{"compound": "spinel CdIn2O4", "space_group": "Fd-3m", "system": "+2.25% biaxial strain in the (110) plane", "method": "GGA-PBE", "volume per atom [Å³ per atom]": 15, "experimental value": "unstrained CdIn2O4 (Fd-3m): volume 13.75 Å³/atom (diffraction)"}
{"compound": "AgCaAs", "space_group": "P63/mmc", "system": "on the lattice of SrAgAs", "method": "DFT-LDA", "Hill-averaged shear modulus GH [GPa]": 24.49, "Young's modulus (Voigt–Reuss–Hill average) [GPa]": 61.97, "elastic constant C11 [GPa]": 114.7, "elastic constant C12 [GPa]": 58.00, "elastic constant C13 [GPa]": 11.70, "elastic constant C33 [GPa]": 53.44}
{"compound": "ordered Hg0.5Cd0.5S0.75Se0.25", "space_group": "P3m1", "method": "Stillinger-Weber (force field)", "Hill-averaged shear modulus GH [GPa]": 29.86, "Young's modulus (Voigt–Reuss–Hill average) [GPa]": 77.29, "elastic constant C11 [GPa]": 104.8, "elastic constant C12 [GPa]": 43.47, "elastic constant C13 [GPa]": 39.32, "elastic constant C33 [GPa]": 109.2}
{"compound": "L10 PtFe", "space_group": "P4/mmm", "method": "revPBE", "remark": "doubtful: it includes the strain energy of another functional's geometry", "relative energy E_rel vs. the CsCl-type polymorph [meV/atom]": -163.7}
{"compound": "Zr2CN", "space_group": "P4/mmm", "method": "PET-MAD-S 1.6 (machine-learned potential)", "remark": "without LO-TO splitting", "highest optical phonon frequency at Γ [cm^-1]": 476}
{"compound": "LaSb3O8", "space_group": "Cm", "system": "on the lattice of LaBi3O8", "method": "GGA-PBEsol", "calculated lowest direct bandgap [eV]": 1.728}
{"compound": "MoZr2Ti2C5", "space_group": "R3m", "system": "-1.5% biaxial strain in the (0001) plane", "method": "RPBE", "calculated energy band gap [eV]": 0.0}
{"compound": "zinc-blende ZnS", "space_group": "F-43m", "method": "BLYP", "volume per atom [Å³ per atom]": 21, "experimental value": "volume 19.09 Å³/atom (diffraction)"}
{"compound": "ordered Sn0.25Si0.75C", "space_group": "P-43m", "method": "GGA-PBEsol", "volume per atom [Å³ per atom]": 12}
{"compound": "fluorite-type Al2Cu", "method": "GGA-PBE", "elastic constant C44 [GPa]": 61.24, "ν (Hill average)": 0.262, "aggregate compressional wave velocity VP [km s⁻¹]": 6.436, "vt (polycrystal) [km s⁻¹]": 3.657, "Debye temperature from elastic constants [K]": 478.3, "experimental value": "Al2Cu (I4/mcm): Poisson's ratio 0.34, Debye temperature 402 K (single crystal, from elastic constants, pulse-echo-overlap elastic constants at 4.2 K)"}
{"compound": "ScYSi2O7", "space_group": "C2/m", "system": "C2 order with 67% unlike pairs", "method": "MACE-MPA-0 (machine-learned potential)", "Hill-averaged shear modulus GH [GPa]": 62.21, "Young's modulus (Voigt–Reuss–Hill average) [GPa]": 162.5, "max. Γ phonon freq. (computed cell) [cm^-1]": 1039, "ΔE relative to the C2 ordered structure (100% unlike pairs) [meV/atom]": 1.398, "ν (Hill average)": 0.306, "aggregate compressional wave velocity VP [km s⁻¹]": 7.836}
{"compound": "MgGeO2", "space_group": "Cm", "method": "r²SCAN", "remark": "doubtful: it includes the strain energy of another functional's geometry", "formation energy from the elements [eV/atom]": -1.9}
{"compound": "LaH2F", "space_group": "P6/mmm", "system": "-3% uniaxial strain along [11-20], other dimensions held", "method": "r²SCAN", "E_strained − E_unstrained [meV/atom]": 5.616, "stress along the uniaxial loading direction (positive for tension) [GPa]": -3.497}
{"compound": "Bi4SSe3I4", "space_group": "Pm", "method": "PBE+D3(BJ)", "remark": "doubtful", "effective mass of electrons [m₀]": 0.55}
{"compound": "NiPdSi2", "space_group": "Pmc21", "system": "-1% uniaxial strain along [001]", "method": "GGA-PBEsol", "maximum first-shell bond length around palladium [Å]": 2.776, "average lateral strain [%]": 0.320}
{"compound": "NaKHI", "space_group": "P4mm", "method": "SevenNet-l3i5+D3(BJ) (machine-learned potential)", "frequency of the lowest Γ-point optical mode (negative values denote imaginary frequencies) [cm^-1]": 44.13}
{"compound": "Si4CGe3", "space_group": "Amm2", "system": "-1.6% uniaxial strain along [010]", "method": "GGA-PBEsol", "calculated energy band gap [eV]": 0.0}
{"compound": "hcp Zn", "method": "GGA-PBEsol", "unit-cell parameter a [Å]": 2.602, "density ρ [g cm⁻³]": 7.629, "mean NN distance [Å]": 2.602, "experimental value": "a = 2.664, c = 4.945 Å (hcp), density 7.133 g/cm³ (hexagonal, 293 K)"}
{"compound": "Al2B2N3P", "space_group": "Cm", "method": "HSE06@PBE", "calculated energy band gap [eV]": 2.6}
{"compound": "CoSb2", "space_group": "Pa-3", "method": "GGA-PBEsol", "remark": "without LO-TO splitting", "highest optical phonon frequency at Γ [cm^-1]": 226}
{"compound": "LuLaO3", "space_group": "R-3c", "method": "GGA-PBEsol", "frequency of the lowest Γ-point optical mode (negative values denote imaginary frequencies) [cm^-1]": -117.1}
{"compound": "ordered Si0.125Ge0.875", "space_group": "Pmm2", "system": "+1.5% shear strain between [100] and [010]", "method": "DFT-LDA", "E_strained − E_unstrained [meV/atom]": 0.654, "tangential stress [GPa]": 0.650}
{"compound": "ZrBr", "space_group": "R-3m", "system": "+2.4% biaxial strain in the (0001) plane", "method": "PBE+D3(BJ)", "unit-cell parameter a [Å]": 3.571, "lattice parameter c [Å]": 27.68, "density ρ [g cm⁻³]": 5.577, "mean NN distance [Å]": 2.775, "smallest first-neighbour distance of zirconium [Å]": 2.775, "maximum first-shell bond length around zirconium [Å]": 3.096, "experimental value": "unstrained ZrBr (R-3m): a = 3.506, c = 28.068 Å (powder, X-ray diffraction)"}
{"compound": "Fe2CTe", "space_group": "Pmc21", "method": "GGA-PBEsol", "remark": "doubtful", "formation energy from the elements [eV/atom]": 0.4}
{"compound": "Al3Hf4C6", "space_group": "P63/mmc", "method": "GGA-PBEsol", "average DOS within approximately ±0.4 eV of the Fermi level [states/eV per atom]": 0.085}
{"compound": "L12 SnPt3", "space_group": "Pm-3m", "system": "at 5 GPa", "method": "MS2", "average DOS within approximately ±0.2 eV of the Fermi level [states/eV per atom]": 0.301, "mean magnitude of the group velocity on the Fermi surface [10⁵ m/s]": 3.252}
{"compound": "Zn2Au", "space_group": "I4/mmm", "system": "+0.75% uniaxial strain along [110]", "method": "LAK", "calculated energy band gap [eV]": 0.0}
{"compound": "CdK2F2Cl2", "space_group": "I4/mmm", "method": "vdW-DF2", "hole effective mass (harmonic mean over directions) [m₀]": 0.979}
{"compound": "Sn2Cu3Au3", "space_group": "P-6m2", "system": "+1% biaxial strain in the (0001) plane", "method": "GGA-PBE", "volume per atom [Å³ per atom]": 18}
{"compound": "TaHf3Se7Te", "space_group": "P3m1", "system": "+3% uniaxial strain along [0001]", "method": "r²SCAN", "calculated energy band gap [eV]": 0.0}
{"compound": "NbMoN2", "space_group": "P4/mmm", "system": "on the lattice of HfNbN2", "method": "GGA-PBE", "average DOS within approximately ±0.2 eV of the Fermi level [states/eV per atom]": 0.738, "mean magnitude of the group velocity on the Fermi surface [10⁵ m/s]": 4.819, "largest single-site spin moment (m_max) [μ_B]": 0.000}
{"compound": "SnCuAg2", "space_group": "P21/m", "system": "+0.5% uniaxial strain along [001]", "method": "GGA-PBE", "average DOS within approximately ±0.2 eV of the Fermi level [states/eV per atom]": 0.248}